Computed values

orthorhombic Sn$_{2}$Na (space group No. 69), (100) surface, 7.0 Å film by DFT (PBE) (remark: doubtful) => DOS within ~0.2 eV of E$_{F}$ 0.491 states/eV per atom
zinc-blende cadmium sulfide (space group No. 216) by r²SCAN+D3(BJ) => shear modulus (VRH average) 16.81 GPa, aggregate Young's modulus Y (VRH) 46.37 GPa, C$_{11}$ 75.99 GPa, C$_{12}$ 58.11 GPa, C$_{44}$ 25.62 GPa, polycrystalline Poisson's ratio ν (Hill average) 0.379 [observed: CdS (P63mc): Poisson's ratio 0.364 (isotropic average of measured elastic constants); CdS (hexagonal, P63mc): shear modulus 15 GPa (293 K, polycrystal average from single-crystal data), Young's modulus 42 GPa (293 K, polycrystal average from single-crystal data)]